Simulation summary

formula	space group	system	experiment	functional	remark	result
monoclinic NbW4(40-1)	C2/m	-	-	DFT-r2SCAN	on (40−1), next to Nb and W	barrier to splitting adsorbed CO2 in r2SCAN 0.32 eV; energy of CO2's fragments side by side in r2SCAN -3.49 eV
orthorhombic Be2PN3	Cmc21	-	-	DFT-r2SCAN	-	electronic permittivity by r2SCAN 4.34
VPd6Au	Fm-3m	-	-	DFT-r2SCAN	-	shear modulus 56 GPa; Young's modulus 151 GPa
K2HgSnTe4	I-42m	-	-	DFT-HSE06	-	calculated least direct gap 1.58 eV; calculated band gap with spin-orbit coupling 1.10 eV; density 5.31 g/cm³; energy above competing phases -8 meV/atom
HfMoN	P4/nmm	(001) surface, slab: large	-	BEEF-vdW, on RPBE's structures	-	adsorption energy of H by BEEF-vdW 0.436 eV
monoclinic InRe4C14O14I3(001)	C2/c	-	-	r2SCAN+rVV10	-	surface energy 0.08 J/m2
6H-perovskite Ba3MgIr2O9	-	-	-	DFT-PBEsol	-	shear modulus 54 GPa; Young's modulus 140 GPa
cubic V2ReOs	Fm-3m	-	-	DFT-r2SCAN	-	largest atomic moment 0.40 μB; magnetisation 0.12 T; size of the spin polarisation at Fermi level 51 %; lead of parallel spins over the best other order 5 meV per magnetic atom
tetragonal Fe5Pt4(101)	I4/mmm	-	-	DFT-r2SCAN	-	work function 4.44 eV
monoclinic ScMo2O6(20-1)	P21/c	-	-	DFT-r2SCAN	-	work function 4.99 eV
MgZn2-type HfAl2(10-13)	-	-	-	DFT-r2SCAN	-	surface energy 1.85 J/m2
monoclinic Sr4Ir3O10	P21/c	-	-	DFT-r2SCAN	-	elongation of the equilibrium shape 1.07; flatness of the equilibrium shape 1.05; share of the equilibrium shape on its main form of face 22 %; mean surface energy of the equilibrium shape 0.94 J/m²; formation energy of a 5 nm particle -1.869 eV per atom; sphericity of the equilibrium shape 0.94
hexagonal Nb5S8(10-11)	P63/mmc	-	-	DFT-r2SCAN	-	surface energy 1.09 J/m2
tetragonal CaPd5Te	P4/mmm	-	-	DFT-r2SCAN	-	density 9.15 g/cm³; energy above competing phases 70 meV/atom; cohesive energy 4.03 eV/atom; states at Fermi level 0.34 per eV per atom
trigonal PdAuSn2	P-3m1	-	-	DFT-r2SCAN	-	calculated band gap 0.00 eV
chalcostibite CuSbS2	Pnma	-	formation enthalpy -126.9 kJ/mol (powder, 298 K, EMF with a Cu+ solid electrolyte)	DFT-HSE06	-	formation energy -0.31 eV/atom
triclinic Pb2Pa2O7	P1	-	-	DFT-r2SCAN	-	net magnetic moment 0.00 μB/atom
triclinic LiAg4In3	P-1	-	-	DFT-r2SCAN	-	shear modulus 27 GPa; Young's modulus 72 GPa
orthorhombic NaSn3Te4(130)	Cmmm	-	-	r2SCAN+rVV10	-	surface energy 0.40 J/m2
Pr2O2Te	I4/mmm	-	band gap 2.6 eV (powder, diffuse reflectance)	DD-r2SCANH	4f levels left out	calculated band gap 2.85 eV
MgZr(BO3)2	R-3	-	-	DFT-HSE06	-	net magnetic moment 0.00 μB/atom
α-mercury sulfide	-	sodium dopant on a mercury site	-	the study of a defect (r2SCAN+rVV10, against HSE06's band edges)	-	defect's formation energy in mid-gap, under the growth that favours it 0.33 eV
tetragonal Pd8Se	I4/mmm	-	-	DFT-r2SCAN	-	volume 15.2 Å³/atom
orthorhombic SrAg2In	Pnma	-	-	DFT-r2SCAN	-	volume 25.3 Å³/atom
MgIrO4	P21/c	-	-	DFT-PBEsol	-	net magnetic moment 0.00 μB/atom
monoclinic CdC5N4H5Cl3	P21/c	-	-	r2SCAN+U, scaled to measurement	-	energy of Mn²⁺'s emission from r2SCAN+U 1.87 eV
monoclinic Rb6AlSb3	P21/m	-	-	DFT-HSE06	-	calculated band gap 0.93 eV
tetragonal HfCuGeAs	P4/nmm	-	-	DFT-r2SCAN	-	shear modulus 75 GPa; Young's modulus 188 GPa
cubic MgSc2O4	Fd-3m	-	-	DFT-r2SCAN	-	electronic permittivity by r2SCAN 3.71
m-lithium zirconate	-	neutral vacant oxygen site	-	DFT-r2SCAN	-	change of the net moment by a vacancy 0.00 μB
cubic Lu3TlC	Pm-3m	-	-	DFT-r2SCAN	-	shear modulus 82 GPa; Young's modulus 191 GPa
orthorhombic TbNiGa4(130)	Cmcm	spin-restricted	-	DFT-r2SCAN	-	surface energy 1.21 J/m2